Simulation summary

At the DFT-PBEsol level, HfCo6Ge6 (space group P6/mmm) (-1.2% biaxial strain in the (0001) plane) shows a DOS within ~0.4 eV of E_F of 0.687 states/eV per atom, an energy relative to the unstrained structure of 4.535 meV/atom and an average in-plane stress (tensile positive) of -4.784 GPa.
At the PET-OMAD-S (machine-learned potential) level, InBGaAl2As5 (space group R3m, #160) shows an isotropic shear modulus μ (Hill approximation) of 35.29 GPa, a Hill-averaged Young's modulus of 90.52 GPa, a second-order elastic constant C11 of 114.7 GPa, a second-order elastic constant C12 of 46.45 GPa, a second-order elastic constant C13 of 37.68 GPa and a second-order elastic constant C33 of 154.3 GPa.
At the DFT (LDA) level, ZrSi4C3Ge2 (space group R3m, #160) (at 3 GPa) (remark: doubtful) shows a DOS within ~0.2 eV of E_F of 0.302 states/eV per atom.
According to PBE+D3, SrPbCuO3 (space group Imm2) (at 5 GPa) has a volume per atom of 14.5 Å^3/atom.
At the DFT (r2SCAN) level, ordered Hf0.5Ti0.5NbO4 (space group Cmm2, #35) shows a magnetic moment per atom of 0.17 μB per atom.
According to DFT (LDA), CoB (space group Pnma, #62) (-1.6% biaxial strain in the (001) plane) has an energy relative to the unstrained structure of 6.875 meV/atom and an average in-plane stress (tensile positive) of -9.545 GPa.
According to AM05, cubic LaH2 has a volume per atom of 14.7 Å^3/atom. Experiment gives LaH2 (Fm-3m) a volume of 15.00 Å³/atom (diffraction).
At the PET-OMat-S (machine-learned potential) level, ZrSi5N8 (space group I-4, #82) (remark: doubtful: the cell is unstable against strain in DFT) shows an incompressibility of 218 GPa.
At the CHGNet 0.3.0+D3(BJ) (machine-learned potential) level, La4Ti3O12 (space group R-3, #148) (-2.25% biaxial strain in the (0001) plane, other dimensions held) shows an energy relative to the unstrained structure of 15.02 meV/atom and an average in-plane stress (tensile positive) of -9.348 GPa.
At the optB88-vdW level, ordered W0.75Mo0.25S0.5Se1.5 (space group Pm, #6) shows a m_h* (harmonic average over directions) of 0.889 m_0.
At the DFT-PBE level, TlAlPAs (space group R3m, #160) shows an E_form of -0.14 eV atom⁻¹.
At the PET-OMAD-S (machine-learned potential) level, Ta2O5 (space group Cmmm, #65) (-2% uniaxial strain along [010]) shows a volume per atom of 13.7 Å^3/atom. Experimentally, unstrained Ta2O5 (Pmmm) has a volume of 12.73 Å³/atom (diffraction).
According to DFT (r2SCAN), ThIr2Si2 (space group P4/nmm, #129) (+3% biaxial strain in the (001) plane) has a DOS within ~0.2 eV of E_F of 0.459 states/eV per atom, an energy relative to the unstrained structure of 26.80 meV/atom and an average in-plane stress (tensile positive) of 8.221 GPa.
At the DFT-PBEsol level, Pb3S2Se (space group I4/mmm) shows an incompressibility of 57 GPa.
At the r²SCAN+rVV10 level, GaB4N5 (space group R3m) shows an average electron effective mass of 0.49 m_0.
According to RPBE, CsAlO2 (space group Fd-3m, #227) has a calculated E_g^dir of 4.721 eV.
At the DFT-PBE level, Pb2NbRuO6 (space group P4/mmm, #123) shows a frequency of the lowest Γ-point optical mode (negative values denote imaginary frequencies) of -67.29 cm⁻¹.
At the GW (G0W0 from PBEsol) level, AlBN2 (space group P3m1) (-2.4% biaxial strain in the (0001) plane, other dimensions held) shows a calculated band gap E_g of 5.31 eV.
At the DFT (LDA) level, TaN (space group P63/mmc, #194) (on the lattice of HfN) shows a DOS within ~0.2 eV of E_F of 0.257 states/eV per atom.
At the MACE-MPA-0+D3(BJ) (machine-learned potential) level, Pb2GaTaN4 (space group P4mm, #99) shows a volume per atom of 15.0 Å^3/atom.
According to DFT-PBE, ordered In0.5Al0.5N (space group P3m1, #156) (at 3 GPa) has a cell parameter a of 3.314 Å, a cell parameter along the c axis of 5.465 Å, a density of 5.426 g/cc, a mean NN distance of 1.958 Å, a shortest Al nearest-neighbour distance of 1.870 Å and a largest Al–ligand distance in the first coordination shell of 1.989 Å.
At the DFT (r2SCAN) level, TiAl (space group P-6m2, #187) (+0.8% biaxial strain in the (11-20) plane) shows a DOS within ~0.2 eV of E_F of 1.134 states/eV per atom, an average Fermi velocity of 3.181 10⁵ m/s, an energy relative to the unstrained structure of 0.832 meV/atom and an average in-plane stress (tensile positive) of 1.231 GPa.
According to PET-OMat-S (machine-learned potential), Ba2AsSbS6 (space group Fm-3m) has a volume per atom of 25.0 Å^3/atom.
At the DFT-PBE level, ordered Sn0.5Si0.5O2 (space group P63, #173) shows a volume per atom of 19.8 Å^3/atom.
According to DFT (LDA), ordered ZnSe0.5Te0.5 (space group P3m1, #156) (+1% uniaxial strain along [0001]) has a calculated E_g^dir of 0.398 eV. Experiment gives unstrained ZnSe0.5Te0.5 (alloy, F-43m) a band gap of 2.3 eV.
According to PBEsol+U, Pb2FeNbO6 (space group Pmm2, #25) (spins alternating (001) planes) has a highest spin moment of any atom of 4.103 μB. In experiments on PbFe0.5Nb0.5O3 (alloy, rhombohedral perovskite, R3), the ordered moment is 2.55 μB (polycrystal, for Fe, 4.2 K, neutron diffraction).
At the PBE+D3(BJ) level, ordered WTaS0.5Se3.5 (space group P3m1, #156) shows an E_form of -0.72 eV atom⁻¹.
According to PET-OMat-S (machine-learned potential), Ta2WC3 (space group Cmcm) has a frequency of the lowest Γ-point optical mode (negative values denote imaginary frequencies) of 77.75 cm⁻¹.
According to DFT-PBE, Zr2WC3 (space group I4/mmm, #139) has a calculated band gap E_g of 0.00 eV.
At the DFT-PBE level, SrBaRu2O6 (space group Fm-3m) (-1.5% biaxial strain in the (001) plane) (remark: doubtful) shows a magnetic moment per atom of 0.34 μB per atom.
At the DFT-PBE level, NbNiSi4 (space group Amm2) (at 4 GPa) shows a DOS within ~0.2 eV of E_F of 0.530 states/eV per atom.
At the DFT-PBE level, MoN2 (space group P63/mmc, #194) shows a volume per atom of 9.6 Å^3/atom.